First-principles data

As measured, MgTiNi2Sb2 (alloy, F-43m) has a band gap of 0.22 eV (thermal activation of electrical conductivity). With HSE06, we obtain for MgTiNi2Sb2 [I-42d] a theoretical widest gap near the Fermi level of 0.561 eV and a theoretical gap between filled and empty levels of 0.561 eV.

Calculations on cobalt at the nickel position (Co_Ni) in trirutile-type nickel tantalate (1 in 4) with HSE06 yield a theoretical widest gap near the Fermi level of 3.834 eV, a theoretical gap between filled and empty levels of 3.834 eV, a net spin moment of the cell of 9 μB and a largest spin moment on one atom of 2.700 μB.

With RS-DDH, we obtain for a neutral Te-on-Mo antisite (next to 2 S, 3 Se and 1 Te) in Mo4S2Se5Te [Pm] (24-atom cell) a theoretical widest gap near the Fermi level of 0.353 eV and a theoretical gap between filled and empty levels of 0.353 eV.

With HSE06+D3(BJ), we obtain for a neutral tin monovacancy (V_Sn) in SnZnSe2 [P6_3mc] (32-atom cell) a theoretical widest gap near the Fermi level of 0.866 eV and a theoretical gap between filled and empty levels of 0.000 eV.

Calculations on gallium at the tin position (Ga_Sn) in Cd3ZnSn2O8 [Imm2] (1 in 4) with HSE12s yield a theoretical widest gap near the Fermi level of 1.765 eV, a theoretical gap between filled and empty levels of 0.000 eV, a net spin moment of the cell of 1 μB and a largest spin moment on one atom of 0.231 μB.

Calculations on a neutral germanium antisite on the tin site (Ge_Sn) in ordered Sn0.25Ge0.75Te [R3m] (32-atom cell) with HSE06 yield a theoretical widest gap near the Fermi level of 0.517 eV and a theoretical gap between filled and empty levels of 0.517 eV.

With HSE06, we obtain for niobium at the copper position (Nb_Cu) in stannite Cu2HgSiTe4 [I-42m] (1 in 8) (remark: doubtful: the moment doesn't fit the electron count, so bands are partly filled on this k-mesh) a theoretical widest gap near the Fermi level of 0.229 eV, a theoretical gap between filled and empty levels of 0.000 eV, a net spin moment of the cell of 1.006 μB and a largest spin moment on one atom of 0.752 μB.

With DD-PBE0, we obtain for aluminum at the tin position (Al_Sn) in LiSnBr3 [R3c] (1 in 8) a theoretical widest gap near the Fermi level of 2.801 eV, a theoretical gap between filled and empty levels of 2.801 eV, a net spin moment of the cell of 1 μB and a largest spin moment on one atom of 0.338 μB.

Calculations on Ba2GeP2 [P2_1/c] with r2SCAN+D3(BJ)-ATM yield a theoretical widest gap near the Fermi level of 0.681 eV and a theoretical gap between filled and empty levels of 0.681 eV.

In experiments on undoped HfS3 (ZrSe3 type, P21/m), the optical gap is 1.95 eV (diffuse reflectance spectroscopy). With HSE06+D3(BJ), we obtain for germanium at the sulfur position (Ge_S) (site 3 of 3) in hafnium trisulfide (HfS3) [P2_1/m] (1 in 24) (remark: doubtful) a theoretical widest gap near the Fermi level of 0.601 eV.

Calculations on silicon at the gallium position (Si_Ga) (site 1 of 3) in InGa5P4As2 [C222] (1 in 10) with HSE06 yield a theoretical widest gap near the Fermi level of 1.435 eV and a theoretical gap between filled and empty levels of 0.000 eV.

With DD-RSH-CAM, we obtain for copper at the zinc position (Cu_Zn) (site 1 of 4) in Mg3HgZn4Te8 [P3m1] (1 in 12) (remark: doubtful: the run may have ended in a false, metastable or unconverged electronic or spin state) a theoretical widest gap near the Fermi level of 1.527 eV, a theoretical gap between filled and empty levels of 0.000 eV, a net spin moment of the cell of 0.000 μB and a largest spin moment on one atom of 0.041 μB.

Calculations on arsenic at the selenium position (As_Se) in Al2Se2Te [I4_1md] (1 in 16) with B3LYP yield a theoretical widest gap near the Fermi level of 1.920 eV, a theoretical gap between filled and empty levels of 1.491 eV, a net spin moment of the cell of 1 μB and a largest spin moment on one atom of 0.313 μB.

With PBEsol, we obtain for copper at the cadmium position (Cu_Cd) in Cd3Zn4Se7 [R3] (1 in 6) a theoretical widest gap near the Fermi level of 0.726 eV and a theoretical gap between filled and empty levels of 0.000 eV.

Experimentally, MgTa2O6 (P42/mnm) has an optical gap of 4.28 eV (at an unstated temperature, from the absorption edge in transmission, on a single crystal). Calculations on rhenium at the tantalum position (Re_Ta) in trirutile magnesium tantalate (1 in 8) with LDA yield a theoretical widest gap near the Fermi level of 1.502 eV and a theoretical gap between filled and empty levels of 0.000 eV.

With r²SCAN, we obtain for manganese at the copper position (Mn_Cu) in BaCu2O2 [I4_1/amd] (1 in 12) a theoretical widest gap near the Fermi level of 0.592 eV and a theoretical gap between filled and empty levels of 0.472 eV.

Calculations on ordered GaP0.8Sb0.2 [Cm] with r²SCAN yield a theoretical widest gap near the Fermi level of 1.094 eV and a theoretical gap between filled and empty levels of 1.094 eV.

With HSE06+D3(BJ), we obtain for vanadium at the hafnium position in HfAt4 [P-1] (1 in 6) (remark: doubtful) a theoretical widest gap near the Fermi level of 0.996 eV.

With DD-r2SCANH, we obtain for Mg2CdZn2Se5 [P1] a theoretical widest gap near the Fermi level of 2.816 eV and a theoretical gap between filled and empty levels of 2.816 eV.

Calculations on iodine at the selenium position (I_Se) (next to 6 Pb) in Pb3Sn2S3Se2 [Cm] (1 in 6) with HSE06 (remark: doubtful: the cells may differ in a second way, such as a distortion that only some of them made, so their differences needn't come from the stated change) yield a theoretical widest gap near the Fermi level of 0.337 eV and a theoretical gap between filled and empty levels of 0.000 eV.

With PBEsol, we obtain for gold at the lead position (Au_Pb) (site 2 of 2) in PZT 50/50 (Pb2ZrTiO6) [R3m] (1 in 8) a theoretical widest gap near the Fermi level of 1.705 eV and a theoretical gap between filled and empty levels of 0.102 eV.

With evGW0@PBEsol, we obtain for B2PAs [Cm] (under +1.2% of biaxial strain in the (10-10) plane ({211} on the underlying cubic axes)) a theoretical widest gap near the Fermi level of 1.399 eV and a theoretical gap between filled and empty levels of 1.399 eV.

Calculations on a neutral tantalum antisite on the germanium site (Ta_Ge) (site 1 of 2) in ScGe2TaO8 [I-4] (24-atom cell) with LDA yield a theoretical widest gap near the Fermi level of 3.334 eV and a theoretical gap between filled and empty levels of 0.000 eV.

With HSE06, we obtain for Cs12Na4Pb15Sb [Cm] a theoretical widest gap near the Fermi level of 0.227 eV and a theoretical gap between filled and empty levels of 0.000 eV.